1. Sr2Co2O5 in P4/mmm, NM calculation: DFT-PBE a 5.365 Å, c 3.786 Å, density 5.686 g/cm^3, average nearest-neighbor distance 2.040 Å
2. InGaAl2P4 in P3m1: DFT-PBEsol a 3.921 Å, c 12.94 Å, density 3.493 g/cm^3, average nearest-neighbor distance 2.384 Å, minimum distance from Al to its nearest neighbors 2.359 Å, maximum distance from Al to its first-shell neighbors 2.389 Å
3. HfTa2WC4 in R3m, (0001) biaxial strain, ε = -3%: DFT-r2SCAN a 3.068 Å, c 63.43 Å, density 14.88 g/cm^3, average nearest-neighbor distance 2.197 Å, minimum distance from C to its nearest neighbors 2.167 Å, maximum distance from C to its first-shell neighbors 2.253 Å
4. ordered MoSe0.5S1.5, two-dimensional crystal, +2.4% uniaxial strain along the shortest lattice vector: DFT-PBEsol a 3.247 Å, b 5.457 Å, average nearest-neighbor distance 2.404 Å, thickness between the outermost atoms 3.252 Å, minimum distance from Mo to its nearest neighbors 2.377 Å, maximum distance from Mo to its first-shell neighbors 2.526 Å
5. In2Ga2SSe3 in P3m1, (0001) biaxial strain, ε = +1.2%: PBE+D3(BJ) a 3.897 Å, c 16.14 Å, density 4.991 g/cm^3, average nearest-neighbor distance 2.546 Å, minimum distance from S to its nearest neighbors 2.437 Å, maximum distance from S to its first-shell neighbors 2.437 Å
6. Pt2SSe3 in P21/m: PBE+D3(BJ) a 4.821 Å, b 7.434 Å, c 6.446 Å, density 9.475 g/cm^3, average nearest-neighbor distance 2.461 Å, angle β between the conventional lattice vectors a and c 90.02 °
7. Na4Ag2Co3O6 in C2/c: PBE+U a 12.16 Å, b 12.57 Å, c 5.870 Å, angle β between the conventional lattice vectors a and c 116.5 °
8. CuAsF4 in Cmmm, under 9 GPa pressure: DFT-PBEsol a 6.479 Å, b 6.613 Å, c 3.379 Å, density 4.920 g/cm^3, average nearest-neighbor distance 1.991 Å, minimum distance from As to its nearest neighbors 1.971 Å
9. ThPt2Ge2 in P4/nmm, (001) biaxial strain, ε = +1%: DFT-r2SCAN a 4.432 Å, c 9.780 Å, density 13.27 g/cm^3, average nearest-neighbor distance 2.647 Å, minimum distance from Pt to its nearest neighbors 2.454 Å, maximum distance from Pt to its first-shell neighbors 2.557 Å
10. strontium hafnate (SrHfO3) in Pm-3m, under 20 GPa pressure: DFT-r2SCAN (remark: doubtful) a 3.982 Å, average nearest-neighbor distance 2.156 Å, mean distance d_avg of the 6 nearest atoms from the Hf site 1.991 Å; vs experiment: SrHfO3 (E2_1 (perovskite type), Pm-3m) at ambient pressure: a = 4.08 Å (listed as cubic, diffraction)
11. NbNiGe2Si2 in C2: DFT-PBEsol a 4.639 Å, b 8.400 Å, c 4.944 Å, density 6.704 g/cm^3, average nearest-neighbor distance 2.578 Å, angle β between the conventional lattice vectors a and c 114.8 °
12. Ni3Cu2SnO8 in P63mc: PBE+U a 5.945 Å, c 9.957 Å
13. InGa2AlSb4 in Pmm2, under uniaxial strain of -1.5% in the [100] direction: DFT-r2SCAN a 4.350 Å, b 4.422 Å, c 12.59 Å, density 5.270 g/cm^3, average nearest-neighbor distance 2.679 Å, minimum distance from In to its nearest neighbors 2.795 Å
14. NaMoO2 in R-3m, (0001) biaxial strain, ε = -1.2%: DFT-PBEsol a 2.792 Å, c 17.86 Å, density 6.233 g/cm^3, average nearest-neighbor distance 2.155 Å, minimum distance from O to its nearest neighbors 2.114 Å, maximum distance from O to its first-shell neighbors 2.278 Å; vs experiment: unstrained NaMoO2 (α-NaFeO2 type, R-3m): a = 2.92, c = 17.12 Å
15. Hf2TiSiO8 in Cmm2, (100) biaxial strain, ε = +1%: DFT-PBE a 6.534 Å, b 6.682 Å, c 6.169 Å, density 6.917 g/cm^3, average nearest-neighbor distance 1.922 Å, minimum distance from Si to its nearest neighbors 1.807 Å
16. KNb2VO8 in Pmmn: PBE+U a 3.767 Å, b 9.112 Å, c 10.94 Å
17. hafnium silicate (HfSiO4) in P-4m2, under 5 GPa pressure: DFT-PBEsol a 3.298 Å, c 5.284 Å, density 7.815 g/cm^3, average nearest-neighbor distance 1.875 Å; vs experiment: HfSiO4 (hafnon, I41/amd) at ambient pressure: density 6.976 g/cm³ (X-ray)
18. CdSnF6 in R-3, (0001) biaxial strain, ε = +1.5%: DFT-PBE (remark: doubtful) a 5.728 Å; vs experiment: unstrained CdSnF6 (R-3): a = 5.37, c = 14.47 Å (diffraction)
19. AlB3N4 in Pmm2: rev-vdW-DF2 a 2.629 Å, b 6.252 Å, c 9.384 Å, density 2.486 g/cm^3, average nearest-neighbor distance 1.481 Å, minimum distance from B to its nearest neighbors 1.420 Å
20. TaNb3P4 in Pmm2: DFT-PBE a 3.334 Å, b 3.344 Å, c 11.47 Å, density 7.574 g/cm^3, average nearest-neighbor distance 2.542 Å
21. layered hexagonal aluminum nitride: DFT-PBE a 3.312 Å, c 4.187 Å, density 3.422 g/cm^3, average nearest-neighbor distance 1.912 Å, d_min(Al–any atom) 1.912 Å; vs experiment: AlN (P63mc): density 3.25 g/cm³ (ceramic)
22. MoOS in P4/nmm: PBE+D3(BJ) a 3.219 Å, c 7.799 Å, density 5.920 g/cm^3, average nearest-neighbor distance 2.248 Å
23. Li2Au3Cl6 in C2/m, under 3 GPa pressure: DFT-PBE a 7.733 Å, b 6.665 Å, c 8.996 Å, density 5.878 g/cm^3, average nearest-neighbor distance 2.392 Å, minimum distance from Au to its nearest neighbors 2.338 Å
24. Pt5Ni3Si8 in Pm, at 4.5 GPa: DFT-PBEsol a 5.337 Å, b 3.488 Å, c 11.59 Å, density 10.60 g/cm^3, average nearest-neighbor distance 2.338 Å, mean distance d_avg of the 10 nearest atoms from the Ni site 2.530 Å
25. B-tantalum pentoxide: DFT-r2SCAN a 12.85 Å, b 4.873 Å, c 5.542 Å, density 8.714 g/cm^3, average nearest-neighbor distance 1.896 Å, angle β between the conventional lattice vectors a and c 103.8 °; vs experiment: a = 12.785, b = 4.854, c = 5.528 Å (X-ray powder diffraction, on the paper's own axes); Ta2O5 (phase not stated): density 8.2 g/cm³ (printed as specific gravity)
26. AgInClBr in Amm2: rev-vdW-DF2 a 3.947 Å, b 4.090 Å, c 13.76 Å, density 5.053 g/cm^3, average nearest-neighbor distance 2.786 Å, minimum distance from Ag to its nearest neighbors 2.616 Å
27. wurtzite CdTe in P63mc, -2% biaxial strain in the (0001) plane: DFT-PBE a 4.582 Å, c 7.781 Å, density 5.634 g/cm^3, average nearest-neighbor distance 2.839 Å, minimum distance from Te to its nearest neighbors 2.839 Å, maximum distance from Te to its first-shell neighbors 2.861 Å; vs experiment: unstrained CdTe (hexagonal, P63mc): a = 4.57, c = 7.47 Å; unstrained CdTe (wurtzite, P63mc): density 5.9 g/cm³ (300 K)
28. Ag11CuSn4 in Fmm2, -3% biaxial strain in the (010) plane: DFT-r2SCAN a 9.264 Å, b 12.37 Å, c 10.09 Å, density 9.907 g/cm^3, average nearest-neighbor distance 2.848 Å, minimum distance from Ag to its nearest neighbors 2.838 Å
29. Ge2SiC in P-6m2: rev-vdW-DF2 a 3.695 Å, c 6.975 Å, density 3.732 g/cm^3, average nearest-neighbor distance 2.133 Å
30. SnGeSi4O12 in C2, +2% biaxial strain in the (001) plane: DFT-PBE a 14.70 Å, b 5.080 Å, c 9.188 Å, density 3.091 g/cm^3, average nearest-neighbor distance 1.657 Å, minimum distance from Si to its nearest neighbors 1.625 Å
31. W2MoSi6 in C222, -0.8% biaxial strain in the (100) plane: DFT-r2SCAN a 4.600 Å, b 7.877 Å, c 6.547 Å, density 8.850 g/cm^3, average nearest-neighbor distance 2.543 Å, minimum distance from Mo to its nearest neighbors 2.554 Å
32. SnGeSeTe in R3m: DFT-PBE a 4.247 Å, c 21.80 Å, density 5.820 g/cm^3, average nearest-neighbor distance 2.867 Å, minimum distance from Sn to its nearest neighbors 2.864 Å, maximum distance from Sn to its first-shell neighbors 2.864 Å